First-principles data

According to hybrid DFT (HSE06), elpasolite Rb$_2$NaScF$_6$ has a calculated band gap E$_g$ of 9.31 eV.

According to DFT (PBEsol), zinc blende boron phosphide (space group #216) has an atomic volume of 11.6 Å^3/atom. Measurements on it find a volume of 11.77 Å³/atom (diffraction).

At the PET-OMat-S (machine-learned potential) level, tetragonal Ga1 N1 O2 Sr1 (space group #123) shows an atomic volume of 12.9 Å^3/atom.

According to HSEsol, tetragonal niobium nitride (NbN) (space group #109) has a calculated lowest direct bandgap of 1.274 eV.

According to DFT (PBE), Pt2GeSi (space group P21/m) (on the lattice of Ni2GeSi) has an electronic DOS in a window of about ±0.2 eV centered on the Fermi energy of 0.195 states/eV per atom.

At the DFT (PBE) level, cubic gold (Au) (space group #225) shows an electronic DOS in a window of about ±0.2 eV centered on the Fermi energy of 0.286 states/eV per atom, a mean carrier speed at the Fermi energy of 13.61 10⁵ m/s, a Voigt–Reuss–Hill shear modulus of 23.78 GPa, a Hill-averaged Young's modulus of 67.55 GPa, an elastic stiffness c11 of 156.0 GPa and an elastic stiffness c12 of 133.9 GPa. Measurements on it find a shear modulus of 27 GPa (fcc), a Young's modulus of 80 GPa, a C11 of 192.3 GPa (fcc, 298 K) and a C12 of 157 GPa (single crystal, 298 K, adiabatic).

At the MACE-MPA-0 (machine-learned potential) level, trigonal Cd3 S5 Se1 Zn3 (space group #156) (remark: without LO-TO splitting) shows a highest Γ-point phonon frequency of 305 cm-1.

According to PW91, orthorhombic Co4 Fe3 Pt1 (space group #65) (+2.4% strain applied along the [001] axis) has a magnetization M of 1.90 Bohr magnetons per atom.

According to PET-MAD-S 1.6 (machine-learned potential), orthorhombic N3 Nb1 Zr2 (space group #71) (ε$_{biax}$ = +2.4% in the (001) plane) has a total energy per atom referenced to zero strain of 14.64 meV per atom and an average in-plane normal stress (+ tensile, − compressive) of 8.179 GPa.

At the DFT (PBE) level, orthorhombic scandium fluoride (ScF$_3$) (space group #62) (remark: doubtful) shows a hole effective mass m$_h$* harmonically averaged over directions of 3.652 m0.

At the revPBE level, tetragonal Li1 Mg1 (space group #123) shows an atomic volume of 20.8 Å^3/atom.

According to HSE06@PBE, monoclinic Cd1 O6 Si2 Zn1 (space group #15) has a calculated lowest direct bandgap of 4.629 eV.

At the PET-OMAD-S (machine-learned potential) level, tetragonal O6 Os1 Tc1 (space group #123) shows an atomic volume of 13.0 Å^3/atom.

According to DFT (PBE), rutile FeF2 (space group P42/mnm) has a largest single-site spin moment (m$_{max}$) of 3.603 μB. Experimentally, FeF2 (P42/mnm) has an ordered moment of 4 μB (for Fe, 23 K).

According to DFT (r2SCAN), orthorhombic manganese(III) phosphate (MnPO$_4$) (space group #63) (ε$_{biax}$ = +2% in the (001) plane) (remark: doubtful: it includes the strain energy of another functional's geometry) has a total energy per atom referenced to zero strain of 13.53 meV per atom.

According to DFT (PBEsol), SiGe (space group Ama2) has an atomic volume of 21.3 Å^3/atom.

At the DFT (LDA) level, L10 FePt (space group P4/mmm) (+0.5% biaxial strain in the (001) plane) shows an atomic volume of 13.1 Å^3/atom. In the lab, unstrained FePt (P4/mmm) shows a volume of 13.80 Å³/atom (diffraction).

At the DFT (PBEsol) level, monoclinic As1 Ga3 N1 P1 (space group #8) (ε$_{biax}$ = -0.5% in the (001) plane) shows an electronic DOS in a window of about ±0.4 eV centered on the Fermi energy of 0.036 states/eV per atom, a total energy per atom referenced to zero strain of 0.514 meV per atom and an average in-plane normal stress (+ tensile, − compressive) of -0.874 GPa.

At the DFT (LDA) level, beta-TaNO (space group #14) (-0.75% strain applied along the [100] axis) shows an atomic volume of 10.4 Å^3/atom. Experimentally, unstrained TaNO (P21/c) has a volume of 10.66 Å³/atom (diffraction).

According to AM05, orthorhombic Ag1 Co1 Cu2 (space group #25) (+0.8% strain applied along the [001] axis) has a magnetization M of 0.38 Bohr magnetons per atom.

At the DFT (PBEsol) level, orthorhombic Mg1 Se1 Te1 Zn1 (space group #25) shows an atomic volume of 27.2 Å^3/atom.

At the GW (G0W0 from PBE) level, zinc blende cadmium telluride (space group #216) shows a calculated band gap E$_g$ of 1.46 eV. Experimentally, it has a band gap of 1.45 eV (bulk).

According to DFT (r2SCAN), rhombohedral Mg2 O6 Si1 Sn1 (space group #146) (ε$_{biax}$ = -1.5% in the (0001) plane) has a calculated band gap E$_g$ of 4.63 eV.

At the DFT (r2SCAN) level, tetragonal Ge1 Ir1 La1 (space group #109) shows a density ρ of 9.838 g/cm^3, a mean nearest-neighbour distance of 2.668 Å, an a of 4.382 Å, a lattice constant c of 14.20 Å and a ⟨d⟩ from the Ir site to its 3 NNs of 2.451 Å.